First-principles data

| Crystal | Symmetry | Method | B_0 [GPa] | observed |
|---|---|---|---|---|
| HoPO₄ | I4₁/amd | vdW-DF2 | 137 | bulk modulus = 152 GPa (zircon, single crystal, 300 K, high-pressure single-crystal XRD) |
| trippkeite CuAs₂O₄ | - | vdW-DF-cx, Reuss's bound, as under hydrostatic pressure | 30 | - |